Calculated properties

## K3BaSe2Br (space group #123)
rev-vdW-DF2 results
elastic constant C13: 3.50 GPa
elastic constant C33: 54.05 GPa
elastic constant C44: 5.21 GPa
Poisson's ratio (Hill average): 0.270
longitudinal speed of sound in a polycrystal: 3.453 km/s
transverse speed of sound in a polycrystal: 1.939 km/s

## hcp Al
DFT (LDA) results
elastic constant C13: 58.17 GPa
elastic constant C33: 120.9 GPa
elastic constant C44: 13.11 GPa

## HfAl (space group #123)
DFT (PBE) results
elastic constant C13: 81.12 GPa
elastic constant C33: 158.0 GPa
elastic constant C44: 95.98 GPa
Poisson's ratio (Hill average): 0.264
longitudinal speed of sound in a polycrystal: 4.644 km/s
transverse speed of sound in a polycrystal: 2.631 km/s

## NaCaP (space group #189)
DFT (PBEsol) results
elastic constant C13: 22.75 GPa
elastic constant C33: 99.60 GPa
elastic constant C44: 34.75 GPa
Poisson's ratio (Hill average): 0.206
longitudinal speed of sound in a polycrystal: 6.191 km/s
transverse speed of sound in a polycrystal: 3.767 km/s

## Sc2AlN3 (space group #119)
DFT (LDA) results
elastic constant C13: 147.2 GPa
elastic constant C33: 216.3 GPa
elastic constant C44: 71.82 GPa

## SnS (space group P-6m2)
DFT (LDA) results
elastic constant C13: 49.59 GPa
elastic constant C33: 165.4 GPa
elastic constant C44: 25.44 GPa
Poisson's ratio (Hill average): 0.356
longitudinal speed of sound in a polycrystal: 3.836 km/s
transverse speed of sound in a polycrystal: 1.815 km/s
experiment: SnS (Pnma): Poisson's ratio = 0.251 (polycrystal, 97% dense, ultrasonic longitudinal and transverse speeds), longitudinal speed of sound = 3715 m/s (ultrasonic pulse echo), transverse speed of sound = 1701 m/s (ultrasonic pulse echo)

## W2CSi (space group P-6m2)
DFT (PBEsol) results
elastic constant C13: 206.8 GPa
elastic constant C33: 594.4 GPa
elastic constant C44: 238.6 GPa
Poisson's ratio (Hill average): 0.252
longitudinal speed of sound in a polycrystal: 6.281 km/s
transverse speed of sound in a polycrystal: 3.615 km/s

## Rb4HgP2 (space group R-3m)
DFT (PBEsol) results
elastic constant C13: 7.74 GPa
elastic constant C33: 38.37 GPa
elastic constant C44: 5.29 GPa
Poisson's ratio (Hill average): 0.294
longitudinal speed of sound in a polycrystal: 2.669 km/s
transverse speed of sound in a polycrystal: 1.443 km/s